Compound  Space group  Case  Theory  Remark  Result  lab value
SnHfS4  P2/m  -  PBE  doubtful: it includes the strain energy of another functional's geometry  formation energy -0.92 eV per atom  -
HgZnBr4  -  sheet  MS2  -  E_vac − E_VBM 6.95 eV  -
Zn2Mn2N  Cmmm  -  PBE  -  mean atomic volume 13.2 Å3/atom  -
Al2Ga2P3As  Cm  -  SevenNet-0 (machine-learned potential)  -  mean atomic volume 21.5 Å3/atom  -
PdTiSi2  Pmn21  uniaxially strained by -1% along [001]  PBEsol  -  mean atomic volume 14.1 Å3/atom  -
AlCuIr  F-43m  -  PBEsol  -  mean atomic volume 14.9 Å3/atom  -
SnZrPb2O6  P4/mmm  -  AM05  -  direction-averaged hole mass m_h (harmonic mean) 1.686 m_0  -
B1 SiC  -  uniaxially strained by +2.4% along [111]  GFN1-xTB (tight binding)  without LO-TO splitting  highest optical phonon frequency at Γ 275 cm⁻¹  unstrained SiC (3C (zinc blende), F-43m): highest zone-centre phonon 797.5 cm⁻¹ (292 K, FTIR reflectance)
Y3Ga2ScN6  Cm  -  PBEsol  -  theoretical band-gap energy 1.74 eV  -
GaAlN2  R3m  -  LDA  -  lowest q = 0 optical phonon frequency ν_opt (minus sign if imaginary) 179.7 cm⁻¹  -
AgCuAl6  P4/mmm  -  PET-OMAD-S (machine-learned potential)  -  mean atomic volume 15.4 Å3/atom  -
InTe  -  sheet  HSE06@PBE  -  electron affinity (EA) 3.51 eV  -
Pb2CdSeTe2  I4mm  +3% biaxial strain in the (001) plane  r²SCAN  -  out-of-plane strain ε_⊥ for the (001) orientation -1.040 %  -
Hg2Mg2Se3Te  Cm  -  PET-MAD-S 1.6 (machine-learned potential)  without LO-TO splitting  highest optical phonon frequency at Γ 287 cm⁻¹  -
PbSnGe2  R3m  -  r²SCAN  -  formation energy 0.14 eV per atom  -
TiSi3O8  C2/m  -  rigid-ion Morse (force field)  -  mean atomic volume 8.9 Å3/atom  -
MnFeCo2Ni4  Pmm2  +1% uniaxial strain along [001], other dimensions held  PET-OMat-S (machine-learned potential)  -  ΔE vs. the undeformed cell 0.815 meV per atom; σ (uniaxial, tension positive) 2.334 GPa  -
Y3O4Cl  P4/mmm  -  PBE  -  mean atomic volume 17.3 Å3/atom  -
WC-type CrC  -  -3% biaxial strain parallel to (0001)  PBE  -  DOS within ~0.2 eV of E_F 0.291 states/eV per atom; ⟨v_F⟩ 3.907 10⁵ m/s; ΔE vs. the undeformed cell 33.28 meV per atom; mean in-plane normal stress in the tension-positive convention -22.36 GPa  -
AuHO2  -  freestanding sheet, uniaxially strained by -1.5% along a shortest lattice vector  PBE0@PBE  doubtful  E_vac − E_VBM 8.03 eV  -
HFeO2  P-1  -  revTPSS  doubtful  direction-averaged hole mass m_h (harmonic mean) 2.567 m_0  -
SnZn2GeO6  R3  -0.75% biaxial strain parallel to (10-10)  PBE  -  conduction-band effective mass 0.20 m_0  -
BiSbS3  R3m  -  GW (G0W0 from PBE)  -  theoretical band-gap energy 0.71 eV  -
Co4Cr7VAs12  Pm  -  PBE  -  formation energy -0.23 eV per atom  -